Computed values

L12 PtFe3 by r²SCAN => density of states within about 0.2 eV of the Fermi level 0.945 states/eV per atom, mean Fermi velocity 3.310 10⁵ m/s, spin polarisation near the Fermi level -72.44 %, largest spin moment on one atom 2.977 μB [experiment: ordered moment = 2.7 μB (for Fe)]
cubic MoCrSe6 (Fm-3m) by LDA (remark: doubtful: it includes the strain energy of another functional's geometry) => formation energy 0.28 eV per atom
trigonal Mg3Zn3S5Se (P3m1) by revPBE => hole mass (harmonic mean over directions) 0.467 m_e
rhombohedral ScBi2FeO6 (R3) by PET-OMat-S (machine-learned potential) (remark: not the ground state; without LO-TO splitting) => highest zone-center phonon frequency 632 cm⁻¹
cubic indium(III) nitride by PBEsol => bulk modulus 137 GPa [experiment: InN (P63mc): bulk modulus = 125.5 GPa (powder, x-ray diffraction in a diamond-anvil cell)]
ScAu2 (P6/mmm), at 3 GPa by r²SCAN => volume 18.5 Å³ per atom
hexagonal TiN (titanium mononitride) (P6_3/mmc) by LDA (remark: doubtful) => mean Fermi velocity 3.711 10⁵ m/s
cubic PbCl2 (lead(II) chloride) (Fm-3m) by PBEsol => density 5.568 g/cm³, mean distance to the nearest neighbour 2.998 Å, lattice constant a 6.923 Å, mean distance from the Pb site to its 8 nearest neighbours 2.998 Å [experiment: PbCl2 (cotunnite, Pnma): density = 5.98 g/cm³]
ScVSi2 (Pmn21) by PBE => lattice constant a 3.620 Å, lattice constant b 6.755 Å, lattice constant c 5.053 Å, density 4.087 g/cm³, mean distance to the nearest neighbour 2.488 Å, shortest distance from Si to its first shell of neighbours 2.401 Å
HfTiGe2 (Amm2), +2% biaxial strain in the (001) plane by PBEsol => lattice constant a 7.609 Å, lattice constant b 3.875 Å, lattice constant c 4.652 Å, density 8.998 g/cm³, mean distance to the nearest neighbour 2.685 Å, shortest distance from Ti to its first shell of neighbours 2.653 Å
rhombohedral ordered AlP0.5As0.5 (R3m) by PBEsol => lattice constant a 3.942 Å, lattice constant c 19.32 Å, density 3.064 g/cm³, mean distance to the nearest neighbour 2.393 Å, shortest distance from P to its first shell of neighbours 2.371 Å, longest distance from P to its first shell of neighbours 2.396 Å
tetragonal Sr2TiPbO6 (P4/mmm) by revPBE (remark: doubtful: it includes the strain energy of another functional's geometry) => formation energy -2.16 eV per atom
tetragonal NaMgBi (P4/nmm) by revTPSS (remark: doubtful: the gap is so narrow that the bands may be inverted) => mean electron effective mass 0.03 electron masses
Ge3Si2 (R3m), -0.8% biaxial strain in the (0001) plane by PET-OMAD-S (machine-learned potential) => energy relative to the unstrained cell 1.424 meV/atom, mean in-plane stress, positive in tension -1.348 GPa
trigonal HfZrNbN3 (P3m1) by PBE => bulk modulus 270 GPa
rhombohedral ordered YSc0.5In0.5N2 (R3m), -3.6% biaxial strain parallel to (0001) by PBE => strain normal to the (0001) plane 1.885 %
hexagonal Li6CuAl (P-6m2) by PET-OMAD-S (machine-learned potential) => volume 16.1 Å³ per atom
orthorhombic ZrSnSi2O8 (Immm), -4.5% biaxial strain parallel to (001) by PBEsol => volume 9.3 Å³ per atom
tetragonal Rb4HCl3 (P4/mmm), -1.5% biaxial strain parallel to (100) by PBE => volume 35.0 Å³ per atom
monoclinic ordered PbS0.8Se0.2 (C2/m), +3% biaxial strain parallel to (001) by SevenNet-l3i5 (machine-learned potential) => energy relative to the unstrained cell 13.06 meV/atom, mean in-plane stress, positive in tension 2.457 GPa
rhombohedral BiScO3 (bismuth scandate) (R3c) by r²SCAN => volume 13.8 Å³ per atom [experiment: BiScO3 (C2): volume = 13.73 Å³/atom (diffraction)]
half-Heusler ZrCoBi by PBE => formation energy -0.44 eV per atom
trigonal HfSiC2 (P3m1), -1.5% biaxial strain parallel to (0001) by WC => calculated smallest direct gap 0.856 eV
L12 AlFe3 by PBE => volume 12.3 Å³ per atom